Simulation summary

A (100)-oriented film of zirconium oxide (ZrO₂) (roughly 9 Å in thickness, outermost Zr sites occupied by Hf) was studied in DFT-PBEsol, where its ionization potential equals 5.24 eV.

Pt₃Ga₇ [Im3̄m] was studied in DFT-r2SCAN, where its DOS near EF (about ±0.4 eV) equals 0.221 states/eV per atom.

A (110)-oriented surface of fct CoPt (film 7.5 angstroms in thickness) was studied in DFT-PBE (remark: doubtful: it includes the strain energy of another functional's geometry), where its surface energy σ equals 2.34 J m-2.

A (110)-oriented film of cesium iodide (CsI) (around 11 Å in thickness) was studied in r2SCAN+D4, where its electron affinity (EA) equals 1.28 eV.

As incorporated on the O sublattice in SiGeN₂O [P2₁] (16.7% As doping) was studied in DFT-r2SCAN, where its cell parameter a equals 5.484 Å, its b-axis lattice constant equals 4.971 Å, its length of lattice vector c equals 5.501 Å, its average distance from the dopant site to its 2 nearest neighbors equals 2.321 Å and its relative variation of the volume per atom equals 2.948 %.

Within DFT (LDA), Se substituting for S (site 1 of 3) in NbSn2S6 [P-3m1] (1 in 24) is found to have a DOS near EF (about ±0.4 eV) of 0.262 states/eV per atom.

Within revPBE+D3(BJ), a (112̄0)-oriented surface of InGaPAs [R3m] (film 4.1 angstroms in thickness) is found to have an ionization potential of 5.28 eV.

Within DFT-r2SCAN, neutral interstitial Ge in germanium carbide (GeC) [P6̄m2] (calculated in a cell of 36 atoms) is found to have a calculated energy separation between the highest filled and lowest empty states of 0.139 eV.

Within WC, a (110)-oriented surface of HZO (HfZrO₄) [I4₁/a] (film 7.1 angstroms in thickness) (remark: doubtful: it includes the strain energy of another functional's geometry) is found to have a surface energy σ of 1.24 J m-2.

The (111) surface of Cs2SnCl6 [Fm-3m] (5.8 Å film) was studied in revPBE, where its calculated bandgap equals 3.02 eV. In experiments on bulk Cs2SnCl6 (Fm-3m), the optical gap is 4.89 eV (powder, diffuse reflectance).

Within DFT-PBEsol, a (110)-oriented surface of nantokite (cuprous chloride) (film 3.8 angstroms in thickness) is found to have a surface energy σ of 0.12 J m-2.

Within DFT-r2SCAN, Si substituting for P in AlB3P2Sb2 [Cmm2] (1 in 8) is found to have a cell parameter a of 7.077 Å, a b-axis lattice constant of 7.359 Å, a length of lattice vector c of 5.245 Å, an average distance from the dopant site to its 4 nearest neighbors of 2.170 Å and a relative variation of the volume per atom of 0.189 %.

A sheet of AgP2SbSe6 [C2] (1 layer) was studied in r2SCAN+rVV10, where its electron effective mass m* equals 0.52 m₀.

Ga₆Te₂SSe₃ [P321] was studied in revPBE+D3(BJ) (remark: doubtful: it includes the strain energy of another functional's geometry), where its ΔEf equals -0.49 eV/atom.

MgZnSn4O10 [Amm2] was studied in MACE-MPA-0 (machine-learned potential), where its bulk modulus B equals 136 GPa.

A (0001)-oriented surface of rhodium sesquisulfide (Rh₂S₃) [R3̄c] (film 10.6 angstroms in thickness) was studied in LAK (remark: doubtful: it includes the strain energy of another functional's geometry), where its surface energy σ equals 0.96 J m-2.

A sheet of PbF4 [I4/mmm] (3 layers) was studied in PBE+D3, where its electron affinity (EA) equals 8.29 eV.

A two-dimensional crystal of stage-2 lithiated graphite (LiC₁₂) (1-layer) was studied in PBE+D4, where its WF equals 3.38 eV.

Within DFT-PBEsol, the (110) surface of zinc-blende SiGe [F-43m] (15.7 Å film, hydrogen-capped) is found to have a z_max − z_min of the non-H nuclei in the slab of 13.70 Å and a smallest separation between two non-hydrogen atoms of 2.390 Å.

Bi incorporated on the Sn sublattice in SnSi₂O₆ [C2] (1 out of 4) was studied in DFT (LDA) (remark: doubtful: it includes the strain energy of another functional's geometry), where its energy of substitution equals 2.64 eV.

Within PBE+D3(BJ), GaAl₂InO₆ [Cm] (remark: doubtful: it includes the strain energy of another functional's geometry) is found to have a mixing energy relative to GaAl₃O₆ and GaIn₃O₆ in the Cm structure of 60.44 meV/atom.

zinc-blende cadmium(II) sulfide was studied in DFT-PBEsol, where its longitudinal sound speed in the polycrystalline material equals 4.195 km s⁻¹, its transverse elastic wave velocity in the polycrystal equals 1.897 km s⁻¹ and its θD from elastic constants equals 218.3 K. Experimentally, CdS (P63mc) has a longitudinal speed of sound of 4.25 km/s (single crystal, low temperature, resonant Brillouin scattering) and a transverse speed of sound of 1.8 km/s (300 K). Experimentally, CdS (wurtzite, P63mc) has a Debye temperature of 215 K (calorimetric, low-temperature limit).

SnGeSe2 [Cmc21] was studied in DFT-PBE, where its ΔEf equals -0.32 eV/atom.

A (112̄0)-oriented surface of Zn₂SeTe [P3m1] (film 8.3 angstroms in thickness) was studied in DFT-PBEsol, where its average nearest-neighbor distance equals 2.446 Å, its separation of the film's two opposite outermost atomic planes equals 6.940 Å and its min. internuclear distance equals 2.371 Å.